{"compound": "VMgO3", "space_group": "Cmcm, no. 63", "system": "(100) biaxial strain, ε = +1.6%", "method": "PET-OMat-S (machine-learned potential)", "volume [Å³ per atom]": 14.9, "observed": "unstrained VMgO3 (Cmmm): volume = 13.88 Å³/atom (diffraction)"}
{"compound": "TlPSSe2", "space_group": "Immm", "method": "PBEsol", "volume [Å³ per atom]": 25.4}
{"compound": "ZnBe3O4", "space_group": "I-42m, no. 121", "method": "SevenNet-0 (machine-learned potential)", "volume [Å³ per atom]": 8.2}
{"compound": "GaPdBaSi2", "space_group": "I4mm, no. 107", "method": "rev-vdW-DF2", "volume [Å³ per atom]": 21.0}
{"compound": "Y2PdAl6", "space_group": "P-3m1", "method": "PET-MAD-S 1.6 (machine-learned potential)", "volume [Å³ per atom]": 18.9}
{"compound": "Ga2GeTe", "space_group": "I-42d", "system": "+3% biaxial strain in the (001) plane", "method": "PET-OMat-S (machine-learned potential)", "volume [Å³ per atom]": 28.7}
{"compound": "Ga2ZnLa", "space_group": "R-3m, no. 166", "method": "HSE12s", "volume [Å³ per atom]": 22.1}
{"compound": "AlYSbAsO8", "space_group": "I-4m2, no. 119", "method": "AM05", "volume [Å³ per atom]": 12.4}
{"compound": "Zn2Pd2MgBa", "space_group": "P-3m1, no. 164", "system": "(11-20) biaxial strain, ε = +1%", "method": "PET-OMat-S (machine-learned potential)", "volume [Å³ per atom]": 22.3}
{"compound": "CsPSSe2", "space_group": "Immm, no. 71", "system": "-0.8% strain applied along the [100] axis", "method": "PET-OMAD-S (machine-learned potential)", "volume [Å³ per atom]": 31.6}
{"compound": "MgBiO3", "space_group": "R-3", "system": "+2% biaxial strain in the (10-10) plane", "method": "r²SCAN", "volume [Å³ per atom]": 13.8}
{"compound": "Cs2H4AsP", "space_group": "Imm2, no. 44", "method": "r²SCAN", "volume [Å³ per atom]": 23.3}
{"compound": "Sc3As2S", "space_group": "P-3m1, no. 164", "method": "LDA", "volume [Å³ per atom]": 18.3}
{"compound": "stibnite (Sb2S3)", "space_group": "Pnma", "method": "HSE06+D3(BJ)", "volume [Å³ per atom]": 23.0, "observed": "volume = 24.38 Å³/atom (293 K, diffraction)"}
{"compound": "P2OS2", "space_group": "Cmc21, no. 36", "method": "r2SCAN+D3(BJ)", "volume [Å³ per atom]": 20.0}
{"compound": "GaP", "space_group": "P42/mnm", "method": "GFN1-xTB (tight binding)", "volume [Å³ per atom]": 23.7, "observed": "GaP (F-43m): volume = 20.24 Å³/atom (diffraction)"}
{"compound": "Si4C3Ge", "space_group": "P-43m", "system": "+1% biaxial strain in the (001) plane", "method": "BEEF-vdW", "volume [Å³ per atom]": 13.0}
{"compound": "indium phosphide", "space_group": "P-6m2, no. 187", "method": "GFN1-xTB (tight binding)", "volume [Å³ per atom]": 20.8, "observed": "InP (F-43m): volume = 25.03 Å³/atom (diffraction)"}
{"compound": "ZnPtYLa", "space_group": "Amm2, no. 38", "method": "r²SCAN", "volume [Å³ per atom]": 24.5}
{"compound": "CClN", "space_group": "Pmmn, no. 59", "system": "at a pressure of 3 GPa", "method": "rVV10", "volume [Å³ per atom]": 16.2, "observed": "CClN (Pmmn) at ambient pressure: volume = 21.63 Å³/atom (diffraction)"}
{"compound": "Ti2Fe3P2", "space_group": "R3m", "method": "r2SCAN-L", "volume [Å³ per atom]": 12.0}
{"compound": "PdMoZr2", "space_group": "Fm-3m, no. 225", "method": "PET-OMat-S (machine-learned potential)", "volume [Å³ per atom]": 18.5}
{"compound": "cubic aluminum nitride", "space_group": "F-43m, no. 216", "system": "at a pressure of 3 GPa", "method": "r²SCAN", "volume [Å³ per atom]": 10.3, "observed": "AlN (P63mc) at ambient pressure: volume = 10.43 Å³/atom (diffraction)"}
{"compound": "AlRuLa2O6", "space_group": "R-3, no. 148", "method": "MACE-MPA-0 (machine-learned potential)", "volume [Å³ per atom]": 12.0}
{"compound": "AlIn2AsSb2", "space_group": "P3m1, no. 156", "system": "(0001) biaxial strain, ε = +2%", "method": "N12", "volume [Å³ per atom]": 31.3}
{"compound": "Al2Ga2P3Sb", "space_group": "Cmm2, no. 35", "method": "LDA", "volume [Å³ per atom]": 21.8}
{"compound": "PdCs2I6", "space_group": "Fm-3m, no. 225", "method": "MACE-MPA-0 (machine-learned potential)", "volume [Å³ per atom]": 44.6}
{"compound": "InAu2Y3", "space_group": "P4/mmm, no. 123", "system": "(100) biaxial strain, ε = +2%", "method": "r²SCAN", "volume [Å³ per atom]": 24.7}
{"compound": "Si4GeSn3", "space_group": "Amm2, no. 38", "method": "PBEsol", "volume [Å³ per atom]": 25.3}
{"compound": "Pt2LaMg2", "space_group": "I4/mmm, no. 139", "method": "HSE06", "volume [Å³ per atom]": 21.2}
{"compound": "AlY2N3", "space_group": "Immm, no. 71", "method": "HSE06", "volume [Å³ per atom]": 12.6}
{"compound": "CoRuVSi3", "space_group": "R3m, no. 160", "system": "at a pressure of 12 GPa", "method": "PBEsol", "volume [Å³ per atom]": 13.1}